Calculated properties

When Pd2Cu6Ge in C2/m is calculated with DFT (r2SCAN), the free-carrier plasma frequency is 5.51 eV, the rms Fermi velocity ⟨v_F²⟩^(1/2) is 7.14 ×10⁵ m/s, the ρλ is 12.0 ×10⁻¹⁶ Ω m², the minimum plasma frequency is 4.88 eV, the largest principal plasma frequency is 6.30 eV and the product of resistivity and electron mean free path along the most favourable axis is 9.44 ×10⁻¹⁶ Ω m². We ran r2SCAN+rVV10 on GaTeF in Pm and found that its energy above the convex hull is 112 meV per atom, its cohesion energy is 3.55 eV atom⁻¹, its density ρ is 5.26 g/cc and its heat of formation with spin-orbit effects included is -1.403 eV atom⁻¹. We ran r2SCAN+U on HgUBr6 in P-1 and found that its electron effective mass at 19° from the b axis is 21 m_0, its m_e* at 13° from the (100) plane normal is 25 m_0 and its electron m* at 23° relative to the a–b plane normal is 26 m_0. When V4NiPt5 in P4/mmm is calculated with DFT (r2SCAN), the average V Bader charge is 1.14 e, the average Ni Bader charge is 0.31 e and the average Pt Bader charge is -0.97 e. We ran DFT (r2SCAN) on LaPd2Au3 in P6/mmm and found that its bulk modulus is 132 GPa. We ran DFT (r2SCAN) on Ba4VN4 in P-1 and found that its density-of-states mass of conduction electrons is 1.3 m_0, its effective density of states for electrons at T = 300 K is 3.7e+19 cm^-3, its CB1–CB2 separation is 0.12 eV, its effective hole mass is 1.0 m_0, its valence-band density-of-states effective mass is 2.1 m_0 and its effective density of states at the valence band edge at 300 K is 7.7e+19 cm^-3. When SrYAgIn in F-43m is calculated with DFT (r2SCAN), the bulk modulus is 48 GPa. When Na2MgMnF6 in P21/c is calculated with r2SCAN+U, the V_zz at the Na nucleus is -0.69 ×10²¹ V/m², the quadrupole asymmetry parameter for sodium is 0.54, the unsigned quadrupole coupling constant (QCC) of Na is 1.72 MHz, the highest zero-field quadrupole resonance frequency of the Na nuclei is 0.903 MHz, the V_zz at the Mg nucleus is 0.20 ×10²¹ V/m² and the quadrupole asymmetry parameter for magnesium is 0.50. When La3Pd4Si2 in C2/m is calculated with DFT (r2SCAN), the lanthanum 5d density of states at the Fermi energy per eV per lanthanum atom is 0.61, the lanthanum 4f density of states at the Fermi energy per eV per lanthanum atom is 0.096, the palladium 4d density of states at the Fermi energy per eV per palladium atom is 0.26 and the silicon 3p density of states at the Fermi energy per eV per silicon atom is 0.94. When YCu in Cmcm is calculated with DFT (r2SCAN), the formation energy is -0.2 eV atom⁻¹. In the lab, YCu (Pm-3m) shows a formation enthalpy of -39 kJ/mol. When Ba3Rh7Zn2 in R-3m is calculated with DFT (r2SCAN), the n(Ba 5p) per atom summed over filled states is 5.9, the Ba 5p-band center vs. E_F (occupied states) is -12.77 eV, the n(Rh 4d) per atom summed over filled states is 8.6, the Rh 4d-band center vs. E_F (occupied states) is -1.74 eV, the n(Zn 3d) per atom summed over filled states is 10 and the Zn 3d-band center vs. E_F (occupied states) is -6.84 eV. When CoC4N2H4Cl2 in Cmmm is calculated with r2SCAN+rVV10, the average volume per atom is 11 Å3/atom. When it is measured, the volume is 11.60 Å³/atom (180 K, diffraction). When Mn2IBr2F in P3m1 is calculated with r2SCAN+U+rVV10, the n(Mn 3d) per atom summed over filled states is 5.2, the occupied Mn 3d band centre relative to the VBM is -3.85 eV, the n(I 5p) per atom summed over filled states is 5.4, the occupied I 5p band centre relative to the VBM is -2.51 eV, the n(Br 4p) per atom summed over filled states is 5.6 and the occupied Br 4p band centre relative to the VBM is -2.96 eV. We ran r2SCAN+rVV10 on Ni2Se in Cmcm and found that its distance between the nearest nickel and selenium atoms is 2.30 angstrom. We ran DFT (r2SCAN) on Ca2CuZn6 in P-3m1 and found that its ρ × λ (worst axis) is 13.5 ×10⁻¹⁶ Ω m². When ZnFe2V3O11 in P-1 is calculated with r2SCAN+U, the average volume per atom is 12 Å3/atom. We ran DFT (r2SCAN) on ScRu5Ga4 in P4/mmm and found that its formation energy is -0.4 eV atom⁻¹. When K2PbTh2Te6 in C2/m is calculated with r2SCAN+rVV10, the m_e* at 4° from [101] is 0.82 m_0, the m_e*[010] is 1.5 m_0 and the electron effective mass along [10−1] is 2.2 m_0. We ran r2SCAN+rVV10 on C16H20N10O4S2Zn in P-1 and found that its unsigned quadrupole coupling constant (QCC) of S is 36.0 MHz and its highest zero-field quadrupole resonance frequency of the S nuclei is 18.0 MHz. When RuNbO4 in I41md is calculated with DFT (r2SCAN), the G is 100 GPa, the E-modulus is 265 GPa, the Poisson's ratio ν is 0.32, the density ρ is 6.39 g/cc, the K is 248 GPa and the universal anisotropy index A^U is 2.2. We ran r2SCAN+U on Li2Cr(CO3)(PO4) in P21 and found that its avg. spin mag. moment per Cr (own + induced) is 3 μ_B. When KSbI4 in C2/m is calculated with r2SCAN+rVV10, the G is 6.7 GPa, the E-modulus is 17.1 GPa, the Poisson's ratio ν is 0.27, the density ρ is 4.35 g/cc, the K is 12.3 GPa and the universal anisotropy index A^U is 0.22. We ran DFT (r2SCAN) on YbCuBi in P63mc and found that its interband ε_2 at 3 eV is 18 and its interband ε_2 at 5 eV is 10. We ran DFT (r2SCAN) on MgHfZrCu in P4mm and found that its bulk modulus is 81 GPa. We ran DFT (r2SCAN) on Sc2Fe2In in C2/m and found that its mean interband ε″ (800–2500 nm) is 33. When Zn2PaI8 in C2/m is calculated with r2SCAN+rVV10 shifted to the HSE06 gap, the n(0) is 1.83, the optical permittivity ε_opt is 3.37, the refractive index at 589 nm is 1.88, the double refraction at long wavelengths is 0.052, the birefringence (λ = 589 nm) is 0.060 and the V_d is 27. We ran DFT (r2SCAN) on BaNiCuAl5 in Imm2 and found that its mean interband ε″ (800–2500 nm) is 26. When CaMgTi2O6 in C2/c is calculated with DFT (r2SCAN), the m* of holes at 10° from the normal to (100) is 2.1 m_0, the hole mass along the b-axis is 6.8 m_0 and the m* of holes at 10° from the c-axis is 11 m_0. We ran DFT (r2SCAN) on Cs2Os2OF10 in P2/c and found that its energy above the convex hull is 0.0 meV per atom, its cohesion energy is 4.31 eV atom⁻¹, its density ρ is 5.37 g/cc and its heat of formation with spin-orbit effects included is -2.365 eV atom⁻¹. We ran r2SCAN+rVV10 on ZrSn2Se4 in Pbam and found that its single-crystal elastic constant C11 is 22.0 GPa, its single-crystal elastic constant C12 is 14.5 GPa, its single-crystal elastic constant C13 is 14.3 GPa, its single-crystal elastic constant C22 is 25.5 GPa, its single-crystal elastic constant C23 is 16.7 GPa and its single-crystal elastic constant C33 is 74.1 GPa. We ran DFT (r2SCAN) on Hf3Rh2C2 in I4/mmm and found that its ρ × λ (worst axis) is 236 ×10⁻¹⁶ Ω m². When ScZr2As in Cmcm is calculated with DFT (r2SCAN), the G is 54.2 GPa, the E-modulus is 138 GPa, the Poisson's ratio ν is 0.27, the density ρ is 5.94 g/cc, the K is 97.7 GPa and the universal anisotropy index A^U is 0.47.